Simulation summary

1. LiPt2Ge (No. 225): LDA (VWN) density of states within about 0.2 eV of the Fermi level 0.559 states/eV per atom, mean Fermi velocity 5.598 10⁵ m/s
2. B2 AlRu (No. 221), constrained to the TiRu lattice: r2SCAN+SOC bulk modulus 150 GPa; vs lab value: unstrained AlRu (Pm-3m): bulk modulus = 208 GPa (polycrystal, experimental column of Table 8)
3. Mn7FeNi8 (No. 69): GGA-PBE density of states within about 0.4 eV of the Fermi level 0.816 states/eV per atom, spin polarisation near the Fermi level -49.61 %, shear modulus (Hill average) 46.01 GPa, Young's modulus (Hill average) 125.3 GPa, largest spin moment on one atom 3.462 μB, Poisson's ratio (Hill average) 0.361
4. CaZnO2 (P3m1): rigid-ion Morse (force field) volume 15 Å³/atom
5. PbRhAs2 (R3m), at 4 GPa: GGA-PBEsol density of states within about 0.2 eV of the Fermi level 0.562 states/eV per atom, mean Fermi velocity 5.887 10⁵ m/s
6. MgCdSn2O6 (No. 146), (0001) in-plane biaxial strain of -1%: GGA-PBEsol mean electron effective mass 0.23 m_e
7. Ga4TeSe2S (No. 156), (0001) in-plane biaxial strain of -2.4%: PBE+D3(BJ) (remark: without LO-TO splitting) highest zone-center phonon frequency 325 cm-1
8. Re2MoO9 (No. 65): GGA-PBE density 5.621 g/cm³, mean distance to the nearest neighbour 1.896 Å, lattice constant a 7.397 Å, lattice constant b 12.88 Å, lattice constant c 3.798 Å, mean distance from the Re site to its 6 nearest neighbours 1.898 Å
9. Li2TaNbO6 (No. 225): HSE06@PBE theoretical smallest direct gap 3.783 eV
10. TaW (No. 67), (100) in-plane biaxial strain of +0.5%: EAM (force field) energy relative to the unstrained cell 0.956 meV/atom, mean in-plane stress, positive in tension 1.823 GPa
11. Pb2GeSi5 (Cmm2), +1.6% uniaxial strain along [001]: DFT-LDA energy relative to the unstrained cell 1.431 meV/atom, uniaxial stress, positive in tension 1.202 GPa
12. Sn3PtSe8 (No. 12): DFT-LDA formation energy -0.4 eV/atom
13. ZrVSi2 (Pmmm): GGA-PBE density of states within about 0.2 eV of the Fermi level 0.752 states/eV per atom
14. CuZn2ScSe4 (No. 121), (001) in-plane biaxial strain of -3%: PET-OMAD-S (machine-learned potential) volume 23 Å³/atom
15. SnPb3Se3Te (No. 6): GLLB-SC hole mass (harmonic mean over directions) 0.153 m_e
16. HfZrTi2Se8 (No. 21), (010) in-plane biaxial strain of -1.5%: PET-OMat-S+D3(BJ) (machine-learned potential) volume 23 Å³/atom
17. Sc2GaIn3N6 (Cm): DFT-LDA theoretical band gap 1.4 eV
18. In2NAs (No. 160): GGA-PBE density of states within about 0.2 eV of the Fermi level 0.184 states/eV per atom, mean Fermi velocity 3.800 10⁵ m/s
19. BiSbSeTe2, two-dimensional structure: GGA-PBEsol mean in-plane Young's modulus of the sheet 61.54 N/m
20. WMo (No. 65), (010) in-plane biaxial strain of +3%: CHGNet 0.3.0 (machine-learned potential) (remark: without LO-TO splitting) highest zone-center phonon frequency 128 cm-1
21. InAuAl2P4 (No. 25), [010] axis strained uniaxially by -2.4%: GFN1-xTB (tight binding) volume 22 Å³/atom
22. Na2CaOF2 (No. 123), [001] axis strained uniaxially by -0.5%: revPBE+D3(BJ) theoretical band gap 2.4 eV
23. TiTaAl2 (No. 47): SevenNet-0 (machine-learned potential) shear modulus (Hill average) 25.45 GPa, Young's modulus (Hill average) 72.08 GPa, Poisson's ratio (Hill average) 0.416, longitudinal speed of sound in a polycrystal 4.984 km/s, transverse speed of sound in a polycrystal 1.889 km/s, elastic Debye temperature 250.8 K
24. B1 tantalum(IV) carbide: revPBE density of states within about 0.2 eV of the Fermi level 0.320 states/eV per atom, mean Fermi velocity 9.536 10⁵ m/s